Computed values

Q: What does PBE give for orthorhombic NiSi (Pnma) (remark: doubtful: it includes the strain energy of another functional's geometry)?
A: The E_form is -0.5 eV per atom.
In experiments on it, the formation enthalpy is -86.3 kJ/mol, or -0.447 eV/atom.

Q: What does PBE give for a (110) slab of gupeiite (Fe3Si) (slab thickness = 9.9 Å)?
A: The WF is 4.7 eV.